DFT results

PdTi (P4/mmm) by PBEsol → volume 14.9 Å³ per atom; vs measured: PdTi (Pm-3m): volume 16.08 Å³/atom (diffraction)
InN3Sc2 (I4/mmm) by PET-OMat-S (machine-learned potential) → volume 12.1 Å³ per atom
alpha-quartz O2Si (P3121), -1.5% isotropic strain within the (0001) plane by non-SCC DFTB (tight binding) → volume 11.9 Å³ per atom; vs measured: unstrained O2Si (P3221): volume 12.56 Å³/atom (diffraction)
AuO2Sc (P63/mmc) by LDA → volume 13.2 Å³ per atom
body-centered cubic Ag by PBEsol → volume 16.8 Å³ per atom; vs measured: Ag (Fm-3m): volume 17.06 Å³/atom (diffraction)
cubic Rb2Te by LDA → volume 47.8 Å³ per atom
AsSn (I4mm) by PBE → volume 25.6 Å³ per atom
YScInN3 (P3m1) by PET-OMat-S+D3(BJ) (machine-learned potential) → volume 12.7 Å³ per atom
face-centered cubic Ir, -3% isotropic strain within the (001) plane by optB88-vdW → volume 14.1 Å³ per atom; vs measured: unstrained Ir (Fm-3m): volume 14.15 Å³/atom (diffraction)
C2HfSi (P-4m2), +0.75% isotropic strain within the (001) plane by vdW-DF-C09 → volume 13.3 Å³ per atom
GeSi3 (P3m1), +1.6% biaxial strain in the (0001) plane by GFN1-xTB (tight binding) → volume 23.1 Å³ per atom
Mo2NbTi (Cmmm) by PBEsol → volume 15.8 Å³ per atom
L12 ScAl3 (Pm-3m) by PET-OMat-S (machine-learned potential) → volume 17.3 Å³ per atom
body-centered cubic K by r2SCAN → volume 76.5 Å³ per atom; vs measured: volume 72.23 Å³/atom (78 K, diffraction)
AsCaMg2Sb (P3m1), 1/1 superlattice by PET-OMAD-S (machine-learned potential) → volume 25.3 Å³ per atom
B2 AlNi (Pm-3m) by PBEsol → volume 11.7 Å³ per atom; vs measured: volume 11.96 Å³/atom (diffraction)